Computed values

Calculations on In2GaP2As [Immm] (pressurized to 15 GPa) with PET-OMat-S (machine-learned potential) yield a volume per atom of 17.7 Å³/atom.

With r²SCAN+D3(BJ)-ATM, we obtain for 6R-TaSe2 [R3m] a volume per atom of 22.1 Å³/atom. Measurements on TaSe2 (P63/mmc) find a volume of 21.75 Å³/atom (diffraction).

With GFN1-xTB (tight binding), we obtain for PbTi3O7 [P21/m] (-3% uniaxial strain along [010]) a volume per atom of 10.6 Å³/atom.

Calculations on Mg3TeSe2 [Immm] (biaxially strained by +2% in the (010) plane) with r2SCAN meta-GGA yield a volume per atom of 23.0 Å³/atom.

Calculations on tetragonal SrSnO3 [I4/mcm] (-2.4% uniaxial strain along [110]) with MACE-MPA-0 (machine-learned potential) yield a volume per atom of 13.5 Å³/atom. Experimentally, unstrained SrSnO3 (Pnma) has a volume of 13.07 Å³/atom (diffraction).

With HSE06 hybrid DFT, we obtain for LaCr2AlO6 [R3] (remark: not the ground state) a volume per atom of 10.7 Å³/atom.

With r2SCAN meta-GGA, we obtain for SrMgAg2In2 [P-3m1] (biaxially strained by +1% in the (0001) plane) a volume per atom of 25.2 Å³/atom.

With HSE06 hybrid DFT, we obtain for YbPd2Pt [P4/mmm] (+0.8% biaxial strain in the (001) plane) a volume per atom of 17.4 Å³/atom.